We ran r2SCAN+rVV10 on BaRuSb2 [Cmcm, orthorhombic] and found that its atomic volume is 27.1 Å³/atom.
Experimentally, Gd(NO3)3·6H2O (P-1) has a volume of 9.97 Å³/atom (173 K, diffraction). When Gd(NO3)3·6H2O [P-1, triclinic] is calculated with r2SCAN+rVV10, the atomic volume is 9.4 Å³/atom.
We ran DFT-r2SCAN on Zr2VIr3 [P63/mmc] and found that its atomic volume is 16.5 Å³/atom.
When Cd(NH3)2Br2 [C2/m, monoclinic] is calculated with r2SCAN+rVV10, the atomic volume is 13.3 Å³/atom.